Calculated properties

We ran GFN1-xTB (tight binding) on Ag3CuCl4 (I-42m) and found that its mean atomic volume is 25.6 Å³/atom.

We ran r2SCAN on tin hafnium oxide (SnHfO₃) (R3m) (input structure in space group R3c) and found that its mean atomic volume is 14.4 Å³/atom.

When the Zr-V-Sn compound ZrVSn (I4/mmm) is calculated with PBEsol, the mean atomic volume is 19.1 Å³/atom.

We ran HSE06 on Sn₃Pb₂SeTe₄ (C2/m) and found that its mean atomic volume is 32.0 Å³/atom.

We ran r2SCAN-L on calcium scandium selenide (Ca₂ScSe₃) (C2/m) and found that its mean atomic volume is 23.6 Å³/atom.

When barium copper sulfide (BaCu₂S₂) (P3̄m1) is calculated with PBEsol, the mean atomic volume is 19.2 Å³/atom. In the lab, BaCu2S2 (Pnma) shows a volume of 19.67 Å³/atom (diffraction).

When the W-Ag compound WAg (P4/nmm) is calculated with HSE06, the mean atomic volume is 16.9 Å³/atom.

We ran r2SCAN on tungsten molybdenum carbide (WMoC) (P3̄m1) and found that its mean atomic volume is 12.5 Å³/atom.

When tantalum nickel germanide (TaNiGe) (P6₃mc) is calculated with r2SCAN, the mean atomic volume is 14.4 Å³/atom.

We ran PBEsol on YSc2InN4 (Cmmm) and found that its mean atomic volume is 12.3 Å³/atom.

When the La-Au-Zn compound La₂AuZn₃ (Pmm2) is calculated with PBEsol, the mean atomic volume is 22.0 Å³/atom.

We ran MACE-MPA-0 (machine-learned potential) on indium silver tin antimonide (In₂Ag₂SnSb) (P4mm) and found that its mean atomic volume is 25.0 Å³/atom.

When the Ta-Ti-Ru compound Ta₂Ti₂Ru (I4/mmm) is calculated with MACE-MPA-0 (machine-learned potential), the mean atomic volume is 16.7 Å³/atom.

When indium gallium germanide (In₂Ga₃Ge) (Pm) is calculated with HISS, the mean atomic volume is 21.2 Å³/atom.

When niobium disilicide (Cmcm) (biaxial ε∥ = +1.2%, (001) plane) is calculated with PBEsol, the mean atomic volume is 15.0 Å³/atom. In the lab, unstrained NbSi2 (P6222) shows a volume of 14.60 Å³/atom (diffraction).

When rubidium copper oxide (RbCuO) (Cmcm) is calculated with MACE-MPA-0 (machine-learned potential), the mean atomic volume is 24.3 Å³/atom. As measured, RbCuO (I4/m) has a volume of 22.12 Å³/atom (diffraction).

We ran EAM (force field) on the Mo-Al compound MoAl (Fd3̄m) and found that its mean atomic volume is 17.1 Å³/atom.

When the Pt-Al compound Pt₃Al (P6̄m2) is calculated with SCAN, the mean atomic volume is 14.6 Å³/atom.

When Sc2InN3 (I4/mmm) (at 10 GPa) is calculated with PBEsol, the mean atomic volume is 11.1 Å³/atom.

When RbH₂I (Pmmn) is calculated with BEEF-vdW (remark: doubtful: it relaxed to a cell whose proportions differ from the given one's by over 8%), the mean atomic volume is 33.6 Å³/atom.

We ran PBEsol on scandium indium gallium nitride (ScIn₂GaN₄) (Pmm2) and found that its mean atomic volume is 11.5 Å³/atom.

We ran HSE06 on AgHg₂InSe₃S (Cm) and found that its mean atomic volume is 28.0 Å³/atom.

When LaThN₂I (P2₁/m) (at 2 GPa) is calculated with r2SCAN+SOC, the mean atomic volume is 25.1 Å³/atom.

When MgPt2In (I4/mmm) (+3% biaxial strain in the (001) plane) is calculated with optB88-vdW, the mean atomic volume is 17.2 Å³/atom.